CdTiO₃ in Imma, no. 74 by DFT-PBEsol -> density 6.295 g/cm³, mean distance to the nearest neighbour 2.002 Å, lattice constant a 5.489 Å, lattice constant b 7.558 Å, lattice constant c 5.297 Å, mean distance from the Cd site to its 5 nearest neighbours 2.304 Å [experimental value: CdTiO3 (orthorhombic, Pnma): density = 6.5 g/cm³ (298 K)]
Ti₃AuC in Pm-3m, no. 221 by DFT-PBEsol -> density 8.262 g/cm³, mean distance to the nearest neighbour 2.240 Å, lattice constant a 4.138 Å, mean distance from the Au site to its 12 nearest neighbours 2.926 Å
MgMn2O4 in Cmc21 by DFT-PBE -> density 4.804 g/cm³, mean distance to the nearest neighbour 1.943 Å, lattice constant a 3.003 Å, lattice constant b 9.715 Å, lattice constant c 9.392 Å, mean distance from the Mn site to its 6 nearest neighbours 2.033 Å
vacancy-ordered double perovskite Rb₂SnCl₆, -3% uniaxial strain along [110] by DFT-PBEsol -> density 3.284 g/cm³, mean distance to the nearest neighbour 2.671 Å, shortest distance from Cl to its first shell of neighbours 2.440 Å, longest distance from Cl to its first shell of neighbours 2.452 Å, mean transverse strain 0.791 %
Ta₄GeC₃ in P-43m, no. 215 by DFT-PBE -> density 10.54 g/cm³, mean distance to the nearest neighbour 2.164 Å, lattice constant a 5.081 Å, mean distance from the Ta site to its 4 nearest neighbours 2.220 Å
PbSc₂NbO₆ in R32, no. 155 by DFT-PBEsol -> density 6.374 g/cm³, mean distance to the nearest neighbour 2.008 Å, lattice constant a 5.653 Å, lattice constant c 13.73 Å, mean distance from the Pb site to its 3 nearest neighbours 2.388 Å
GeSb₂Se₂Te₂ in R-3m, no. 166 by rVV10 -> density 5.997 g/cm³, mean distance to the nearest neighbour 2.959 Å, lattice constant a 4.238 Å, lattice constant c 38.95 Å, mean distance from the Sb site to its 3 nearest neighbours 3.020 Å
AgGaTe2 in R-3m by DFT-PBEsol -> density 7.543 g/cm³, mean distance to the nearest neighbour 2.873 Å, lattice constant a 4.072 Å, lattice constant c 19.90 Å, mean distance from the Ag site to its 6 nearest neighbours 2.886 Å [experimental value: AgGaTe2 (chalcopyrite, I-42d): density = 6.05 g/cm³ (X-ray)]
ReMoO₆ in P4/mmm, no. 123 by DFT (LDA) -> density 5.989 g/cm³, mean distance to the nearest neighbour 1.857 Å
Sc₆SnB₂Sb in P4/mmm, no. 123 by DFT-PBEsol -> density 4.567 g/cm³, mean distance to the nearest neighbour 2.482 Å, lattice constant a 4.590 Å, lattice constant c 9.176 Å, mean distance from the Sn site to its 12 nearest neighbours 3.238 Å
BaCuSnS₄ in I4mm, no. 107 by DFT-PBEsol -> density 4.612 g/cm³, mean distance to the nearest neighbour 2.581 Å, lattice constant a 4.573 Å, lattice constant c 15.42 Å, mean distance from the S site to its 2 nearest neighbours 2.489 Å
WSSe in P-6m2, no. 187 by PBE+D3(BJ) -> density 8.801 g/cm³, mean distance to the nearest neighbour 2.472 Å, lattice constant a 3.212 Å, lattice constant c 12.45 Å, mean distance from the W site to its 6 nearest neighbours 2.472 Å
VNiSi₄ in R-3m, no. 166 by DFT-PBEsol -> density 4.447 g/cm³, mean distance to the nearest neighbour 2.341 Å, lattice constant a 3.644 Å, lattice constant c 21.63 Å, mean distance from the V site to its 8 nearest neighbours 2.505 Å
Re₃MoO₁₂ in P4/mmm, no. 123 by DFT-PBEsol (remark: doubtful) -> density 6.551 g/cm³, mean distance to the nearest neighbour 1.879 Å, lattice constant c 7.542 Å, mean distance from the Re site to its 5 nearest neighbours 1.881 Å
YIn₅N₆ in P-3m1, no. 164 by DFT-r2SCAN -> density 7.954 g/cm³, mean distance to the nearest neighbour 2.349 Å, lattice constant a 3.340 Å, lattice constant c 16.14 Å, mean distance from the In site to its 6 nearest neighbours 2.347 Å
CrCoB₂ in Amm2, no. 38 by DFT-PBE -> density 6.763 g/cm³, mean distance to the nearest neighbour 1.973 Å, lattice constant a 2.931 Å, lattice constant b 2.942 Å, lattice constant c 7.547 Å, mean distance from the Cr site to its 7 nearest neighbours 2.162 Å
ordered LiAl₀.₂₅Ga₀.₇₅O₂ in P-3m1, no. 164 by DFT-PBE -> density 3.733 g/cm³, mean distance to the nearest neighbour 1.831 Å, lattice constant a 2.998 Å, lattice constant c 22.40 Å, mean distance from the Li site to its 2 nearest neighbours 1.770 Å
Ta₃SbS₁₀ in P4mm, no. 99 by DFT-PBEsol -> density 3.121 g/cm³, mean distance to the nearest neighbour 2.317 Å, lattice constant a 6.376 Å, lattice constant c 12.89 Å, mean distance from the S site to its 2 nearest neighbours 2.413 Å
Cu3Au-type MnPt₃ by DFT-PBEsol -> density 18.31 g/cm³, mean distance to the nearest neighbour 2.738 Å, lattice constant a 3.872 Å, mean distance from the Mn site to its 12 nearest neighbours 2.738 Å [experimental value: a = 3.9 Å (diffraction)]
Hf₄NbC₅ in R-3m, no. 166 by DFT-PBE -> density 11.70 g/cm³, mean distance to the nearest neighbour 2.298 Å, lattice constant a 3.264 Å, lattice constant c 40.00 Å, mean distance from the Hf site to its 6 nearest neighbours 2.318 Å
cubic SrTiO₃, +1.6% biaxial strain in the (110) plane by DFT-PBEsol -> density 5.041 g/cm³, mean distance to the nearest neighbour 2.114 Å, shortest distance from O to its first shell of neighbours 1.954 Å, longest distance from O to its first shell of neighbours 1.979 Å, strain normal to the (110) plane -0.985 % [experimental value: unstrained SrTiO3 (Pm-3m): density = 5.13 g/cm³ (specific gravity)]
Ba₂ZrVS₆ in P-3m1, no. 164 by DFT-PBE -> density 4.201 g/cm³, mean distance to the nearest neighbour 2.612 Å, lattice constant a 6.858 Å, lattice constant c 5.911 Å, mean distance from the Ba site to its 9 nearest neighbours 3.401 Å
Cs₃NiCl₅ in I4/mcm, no. 140 by DFT-PBEsol -> density 3.529 g/cm³, mean distance to the nearest neighbour 2.756 Å, lattice constant a 9.027 Å, lattice constant c 14.66 Å, mean distance from the Ni site to its 4 nearest neighbours 2.209 Å [experimental value: a = 9.224, c = 14.551 Å (293 K, X-ray diffraction)]
PbSnZnSe3 in P3m1 by rev-vdW-DF2 -> density 6.944 g/cm³, mean distance to the nearest neighbour 2.866 Å, lattice constant a 4.121 Å, lattice constant c 10.21 Å, mean distance from the Se site to its 3 nearest neighbours 2.820 Å